CaAgSb (F-43m) by TASK → hole effective mass (harmonic mean over directions) 0.114 m_0 [experiment: CaAgSb (Pnma): hole mass 0.5 m_e (polycrystal, 323 K, Seebeck and Hall data)]
AlBAs$_{2}$ (P-4m2), biaxial ε$_{∥}$ = -1.5%, (001) plane by PBEsol → lowest zone-center optical phonon frequency (negative if imaginary) 67.01 cm⁻¹